{"formula": "Ag4AlGa3Te8", "sg": "C2", "xc": "SevenNet-l3i5 (machine-learned potential)", "mean atomic volume [A^3/atom]": 31.7}
{"formula": "tetragonal Rb2SBr4", "sg": "#139", "case": "shear strain of +3% between the [100] and [001] directions", "xc": "PBEsol", "remark": "doubtful", "effective mass of electrons [m_0]": 0.64}
{"formula": "Co5Al4Si", "sg": "P4/mmm", "xc": "LDA", "density of states within about 0.2 eV of the Fermi energy [states/eV per atom]": 0.666, "maximum local spin moment [Bohr magnetons]": 0.000}
{"formula": "trigonal Al2B2P3Sb", "sg": "#156", "case": "constrained to the Al2B2P3As lattice", "xc": "PBEsol", "density of states within about 0.2 eV of the Fermi energy [states/eV per atom]": 0.281}
{"formula": "monoclinic Ti2W5", "sg": "#12", "xc": "r2SCAN", "mean atomic volume [A^3/atom]": 15.9}
{"formula": "cubic ZrPd3", "sg": "#221", "xc": "r2SCAN", "mean atomic volume [A^3/atom]": 16.0, "observed": "ZrPd3 (P63/mmc): volume 15.74 Å³/atom (diffraction)"}
{"formula": "ScFeC2", "sg": "Amm2", "case": "on the lattice of ErFeC2", "xc": "PBEsol", "Voigt-Reuss-Hill Poisson ratio ν_VRH": 0.297, "polycrystalline longitudinal elastic wave velocity vl [km s⁻¹]": 6.595, "transverse acoustic velocity vT in polycrystalline form [km s⁻¹]": 3.541, "Debye temperature from elastic constants [K]": 520.0}
{"formula": "Sc2ZrNiCu2Al3", "sg": "Amm2", "case": "+2.25% biaxial strain in the (100) plane", "xc": "HSE06", "calculated energy band gap [eV]": 0.00}
{"formula": "orthorhombic ordered PbS0.6Se0.4", "sg": "#71", "xc": "PET-MAD-S 1.6 (machine-learned potential)", "isotropic shear modulus μ (Hill approximation) [GPa]": 25.33, "aggregate Young's modulus Y (VRH) [GPa]": 65.47, "Voigt-Reuss-Hill Poisson ratio ν_VRH": 0.292, "polycrystalline longitudinal elastic wave velocity vl [km s⁻¹]": 3.352, "transverse acoustic velocity vT in polycrystalline form [km s⁻¹]": 1.816, "Debye temperature from elastic constants [K]": 198.9}
{"formula": "trigonal WMo5N3", "sg": "#156", "case": "+3% biaxial strain parallel to (0001), zero out-of-plane strain", "xc": "PBEsol", "density of states within about 0.2 eV of the Fermi energy [states/eV per atom]": 0.618, "E_strained − E_unstrained [meV per atom]": 46.60, "average in-plane stress (σxx + σyy)/2 (tensile > 0) [GPa]": 19.46}
{"formula": "LaFeCN", "sg": "P4/nmm", "case": "at 5 GPa", "xc": "OFR2", "mean atomic volume [A^3/atom]": 11.7}
{"formula": "orthorhombic Lu2SSe2", "sg": "#71", "xc": "HSE06", "calculated min. direct gap [eV]": 2.312}
{"formula": "orthorhombic CrRhNi2", "sg": "#22", "xc": "mBEEF", "density of states within about 0.4 eV of the Fermi energy [states/eV per atom]": 0.999, "near-EF spin polarization [%]": -16.59, "maximum local spin moment [Bohr magnetons]": 2.947}
{"formula": "trigonal LaScAl2O6", "sg": "#164", "case": "+1.5% uniaxial strain parallel to [11-20]", "xc": "PBEsol", "lowest photon energy hν with α ≥ 10 μm⁻¹ [eV]": 4.247, "optical reflectivity at a wavelength of 589 nm [%]": 13.31, "refractive index at a wavelength of 589 nm": 2.149, "k at 589 nm": 0.000, "refractive index at a wavelength of 193 nm": 2.429, "k at 193 nm": 1.052}
{"formula": "InAlPAs", "sg": "P3m1", "case": "+3% uniaxial strain along [1-100]", "xc": "MGGAC", "calculated min. direct gap [eV]": 1.929}
{"formula": "rhombohedral KRhSe2", "sg": "#166", "case": "-2% uniaxial strain parallel to [0001]", "xc": "PBEsol", "hole conductivity effective mass (directional harmonic mean) [m_0]": 1.111, "E_strained − E_unstrained [meV per atom]": 1.559, "uniaxial stress (+ tensile, − compressive) [GPa]": -1.048}
{"formula": "orthorhombic WTiTe4", "sg": "#35", "xc": "r²SCAN+rVV10", "mean atomic volume [A^3/atom]": 27.0}
{"formula": "cubic CO2", "sg": "#205", "xc": "HSE06+D3", "calculated energy band gap [eV]": 8.56}
{"formula": "HfZrO4", "sg": "P-4m2", "case": "+1.2% biaxial strain in the (001) plane", "xc": "PBEsol", "effective mass of electrons [m_0]": 0.78}
{"formula": "KScS2", "sg": "P63/mmc", "xc": "r2SCAN", "calculated min. direct gap [eV]": 2.894}
{"formula": "trigonal TaSiC2", "sg": "#156", "case": "+1.6% (0001) biaxial strain", "xc": "PET-MAD-S 1.6 (machine-learned potential)", "E_strained − E_unstrained [meV per atom]": 5.589, "average in-plane stress (σxx + σyy)/2 (tensile > 0) [GPa]": 4.496}
{"formula": "tetragonal Sc2Pd3Ag", "sg": "#99", "xc": "LDA", "mean atomic volume [A^3/atom]": 16.2}
{"formula": "orthorhombic ordered La2GeS0.5Se0.5", "sg": "#74", "case": "Imma ordering, 62% unlike pairs", "xc": "MACE-MPA-0 (machine-learned potential)", "mean atomic volume [A^3/atom]": 29.0}
{"formula": "triclinic ordered Hf0.125Ti0.875O2", "sg": "#1", "case": "-2% uniaxial strain parallel to [001]", "xc": "GFN1-xTB (tight binding)", "mean atomic volume [A^3/atom]": 9.8}
{"formula": "YGaH6", "sg": "Fm-3m", "xc": "AM05", "bulk modulus K [GPa]": 44}
{"formula": "trigonal Li2CdSTe", "sg": "#156", "case": "+3% (0001) biaxial strain", "xc": "PBEsol", "effective mass of electrons [m_0]": 0.15}
{"formula": "tetragonal Ti5Pt3", "sg": "#123", "xc": "r2SCAN", "mean atomic volume [A^3/atom]": 15.9}
{"formula": "Ga6As5Sb", "sg": "P3m1", "xc": "LDA", "mean atomic volume [A^3/atom]": 23.2}
{"formula": "tetragonal CdHfN2", "sg": "#141", "xc": "HSE06", "lowest photon energy hν with α ≥ 10 μm⁻¹ [eV]": 3.727, "optical reflectivity at a wavelength of 589 nm [%]": 24.14, "refractive index at a wavelength of 589 nm": 2.932, "k at 589 nm": 0.000, "refractive index at a wavelength of 193 nm": 2.113, "k at 193 nm": 1.581}
{"formula": "monoclinic ordered Ca2Sn0.5Ge0.5Se3", "sg": "#12", "xc": "DD-r²SCANH", "calculated energy band gap [eV]": 1.91}
{"formula": "rhombohedral Zr2InB", "sg": "#166", "xc": "MACE-MPA-0 (machine-learned potential)", "formation energy from the elements [eV atom⁻¹]": -0.45}
{"formula": "tetragonal Cs2ScI5", "sg": "#123", "case": "+0.75% uniaxial strain parallel to [001]", "xc": "LAK", "remark": "doubtful", "effective mass of electrons [m_0]": 2.78}